1. SnTiBa2O6 (P4/mmm): LDA atomic volume 13 A^3/atom
2. Re3C (Cmcm), pressure: 6 GPa: PET-MAD-S 1.6 (machine-learned potential) atomic volume 12 A^3/atom
3. BaI2 (Fm-3m): TPSS atomic volume 48 A^3/atom; vs experiment: BaI2 (Pnma): volume 42.18 Å³/atom (diffraction)
4. SrAl2TiO6 (I-42m): PBEsol atomic volume 10 A^3/atom
5. Ga7Mo (Fm-3m): PET-OMat-S (machine-learned potential) atomic volume 16 A^3/atom
6. Cd3MgTe4 (P3m1): PBE atomic volume 36 A^3/atom
7. MoFePt2 (Pmmm): PBEsol atomic volume 14 A^3/atom
8. Bi2Pt2YGd (R3m): PBEsol atomic volume 25 A^3/atom